Simulation summary

crystal & space group & functional & optical refractive index & Δn & lab value \\
\hline
Ti$_3$ZnBi$_2$Sr$_2$O$_{12}$ & Cm, no. 8 & r2SCAN, of the electrons alone, at long wavelengths & 2.191 & 0.146 & - \\
Sc$_{15}$La$_{17}$O$_{48}$ & P-1, no. 2 & r2SCAN, of the electrons alone, at long wavelengths & 2.148 & 0.045 & - \\
Pa$_2$SrB$_2$O$_8$ & R-3m, no. 166 & PBEsol+U, on the structure from r2SCAN+rVV10, of the electrons alone, at long wavelengths & 2.336 & 0.080 & - \\
ZrO$_4$Se & Pnma, no. 62 & r2SCAN, of the electrons alone, at long wavelengths & 1.938 & 0.117 & - \\
NbNiLaBaO$_6$ & P2$_1$/m, no. 11 & HSE06, on the structure from r2SCAN+U, of the electrons alone, at long wavelengths & 2.164 & 0.078 & - \\
Nb$_2$CaO$_6$ & P-3, no. 147 & r2SCAN+U, of the electrons alone, at long wavelengths & 2.040 & 0.394 & Nb2CaO6 (Pbcn): refractive index 2.19 (along c, immersion in S-Se melts) \\
HgTiMoO6 & Pbcn & r2SCANh, of the electrons alone, at long wavelengths & 2.389 & 0.245 & - \\
Bi$_2$Pb$_3$Te$_6$ & P3$_1$12, no. 151 & r2SCAN, of the electrons alone, at long wavelengths & 5.149 & 0.198 & - \\